Simulation summary

Crystal	Space group	System	experiment	Functional	Remark	Result
TaCrSr2O6	I4/m	strontium-site sodium, 1 in 8	-	HSEsol	not the ground state	calculated largest energy gap near the Fermi level 3.244 eV; calculated E_LUMO − E_HOMO 0.000 eV; net magnetic moment of the simulation cell (spin only) 11 μB; highest spin moment of any atom 2.401 μB
PtS	P42/m	sulfur-site germanium, 1 in 16	PtS (tetragonal, B17, P42/mmc): band gap = 0.64 eV (polycrystal, thermal gap, p-type)	HSE	-	calculated largest energy gap near the Fermi level 0.989 eV; calculated E_LUMO − E_HOMO 0.989 eV
wurtzite CdTe	P63mc	-	CdTe (wurtzite, P63mc): band gap = 1.53 eV (nanostructure, micro-photoluminescence)	HSE06+SOC	-	calculated largest energy gap near the Fermi level 1.324 eV; calculated E_LUMO − E_HOMO 1.324 eV
BaO2	Cmce	-	-	HSE	-	calculated largest energy gap near the Fermi level 4.417 eV; calculated E_LUMO − E_HOMO 4.417 eV
In8As7Sb	R3	neutral arsenic-on-indium antisite defect (site 1 of 4), 32-atom cell	-	HISS	-	calculated largest energy gap near the Fermi level 0.557 eV; calculated E_LUMO − E_HOMO 0.557 eV
Bi2KSbO6	R3	antimony-site arsenic, 1 in 4	-	r²SCAN	doubtful: the cells may differ in a second way, such as a distortion that only some of them made, so their differences needn't come from the stated change	calculated largest energy gap near the Fermi level 3.372 eV; calculated E_LUMO − E_HOMO 3.372 eV
WMoSe3Te	Pmm2	neutral W-on-Mo antisite (site 1 of 2), 24-atom cell	-	HSE	-	calculated largest energy gap near the Fermi level 1.055 eV; calculated E_LUMO − E_HOMO 1.055 eV
Ga4PAs3	P-4m2	N substituting for P, 1 in 4	Ga4PAs3 (alloy, F-43m): band gap = 1.72 eV (film, photoluminescence)	DD-r2SCANH	-	calculated largest energy gap near the Fermi level 0.975 eV; calculated E_LUMO − E_HOMO 0.975 eV
ZrBaO3	R-3c	-	ZrBaO3 (Pm-3m): band gap = 4.97 eV (powder, 295 K, diffuse reflectance)	DSH	-	calculated largest energy gap near the Fermi level 5.885 eV; calculated E_LUMO − E_HOMO 5.885 eV
MoW3S6Se2	P-6m2	neutral vacancy on the selenium sublattice, 36-atom cell	-	OFR2	-	calculated largest energy gap near the Fermi level 0.345 eV; calculated E_LUMO − E_HOMO 0.345 eV
ZnMgO2	P4/nmm	zinc-site copper, 1 in 8	Mg0.5Zn0.5O (alloy): band gap = 4.5 eV (film, metastable solid solution)	MS0	doubtful	calculated largest energy gap near the Fermi level 1.212 eV
Cd3ZnTe4	Pmc21	neutral Cu interstitial, 32-atom cell	-	HSE	-	calculated largest energy gap near the Fermi level 1.431 eV; calculated E_LUMO − E_HOMO 0.000 eV